With DFT-PBEsol, we obtain for trigonal Mo2Ru3 (P3m1, #156) (at 4 GPa) a volume of 14.0 Å³ per atom.
Calculations on tetragonal UIrGa5 (P4/mmm, #123) (under uniaxial strain of +1.5% in the [100] direction) with DFT (r2SCAN) yield a volume of 17.9 Å³ per atom. In experiments on unstrained UIrGa5 (P4/mmm), the volume is 17.96 Å³/atom (diffraction).
With MACE-MPA-0 (machine-learned potential), we obtain for BaBiSbB2O7 (R3) a volume of 14.7 Å³ per atom.
Calculations on TiMoGe (Pnma) (-1% uniaxial strain along [010]) with DFT (r2SCAN) yield a volume of 15.7 Å³ per atom.
With DFT-PBEsol, we obtain for CsCl-type SrTe (Pm-3m) (at 2 GPa) a volume of 30.9 Å³ per atom.
Calculations on stannite Cu2ZnSiS4 with hybrid DFT (HSE06) yield a volume of 18.2 Å³ per atom. Experimentally, Cu2ZnSiS4 (Pmn21) has a volume of 18.26 Å³/atom (296 K, diffraction).
Calculations on rhombohedral B2Al5As4Sb3 (R3m, #160) with DFT (r2SCAN) yield a volume of 22.8 Å³ per atom.
Calculations on monoclinic AgAuSiSSe2 (P2_1, #4) with PET-MAD-S 1.6+D3(BJ) (machine-learned potential) (remark: doubtful: it relaxed to a cell whose proportions differ from the given one's by over 8%) yield a volume of 24.0 Å³ per atom.
Calculations on cubic UCo4Sn (F-43m, #216) with hybrid DFT (HSE06) yield a volume of 13.4 Å³ per atom.
Calculations on trigonal Cr3Co4Sn2 (P-3m1, #164) with DFT-PBEsol (remark: not the ground state) yield a volume of 12.7 Å³ per atom.
Calculations on tetragonal Be8CoIrAl2 (P-4m2, #115) (at 3 GPa) with DFT (r2SCAN) yield a volume of 9.0 Å³ per atom.
Calculations on tetragonal KGaS2 (I-42d, #122) with DFT (LDA) yield a volume of 23.7 Å³ per atom.
With DFT (r2SCAN), we obtain for trigonal ordered Sc0.5In0.5N (P3m1, #156) a volume of 14.9 Å³ per atom.
With OFR2, we obtain for orthorhombic Pb3Si2C3 (Fmm2, #42) a volume of 19.3 Å³ per atom.
Calculations on Sn4GeTe5 (I4) (+1% biaxial strain in the (001) plane) with PET-OMAD-S (machine-learned potential) yield a volume of 30.6 Å³ per atom.
Calculations on orthorhombic Ir5Ni (Amm2, #38) with DFT (r2SCAN) yield a volume of 13.8 Å³ per atom.
Calculations on tetragonal Sn2CrTe2F2 (P-4m2, #115) with DFT (r2SCAN) (remark: not the ground state) yield a volume of 23.3 Å³ per atom.
With DFT-PBEsol, we obtain for Ta2MoSi5C8 (R3m) a volume of 11.6 Å³ per atom.
With DFT-PBEsol, we obtain for orthorhombic Ir5Ga3 (Cmmm, #65) a volume of 14.0 Å³ per atom.
Calculations on monoclinic AgCrP2S6 (P2/c, #13) (under uniaxial strain of +1.2% in the [001] direction) with r2SCAN+rVV10 (remark: not the ground state) yield a volume of 20.4 Å³ per atom. In experiments on unstrained AgCrP2S6 (P2/c), the volume is 20.32 Å³/atom (diffraction).
With DFT-PBEsol, we obtain for trigonal In3NAs2 (P3m1, #156) (at 1 GPa) a volume of 23.2 Å³ per atom.
Calculations on monoclinic C2H6Hg (P2_1/c, #14) with HSE06+D3 yield a volume of 11.3 Å³ per atom.
With Stillinger-Weber (force field), we obtain for trigonal Cd2Zn4S5Te (P3, #143) (-4.5% (0001) biaxial strain) a volume of 21.5 Å³ per atom.
Calculations on triclinic CuV2O6 (P-1, #2) (under uniaxial strain of -2% in the [001] direction) with DFT-PBEsol yield a volume of 12.5 Å³ per atom.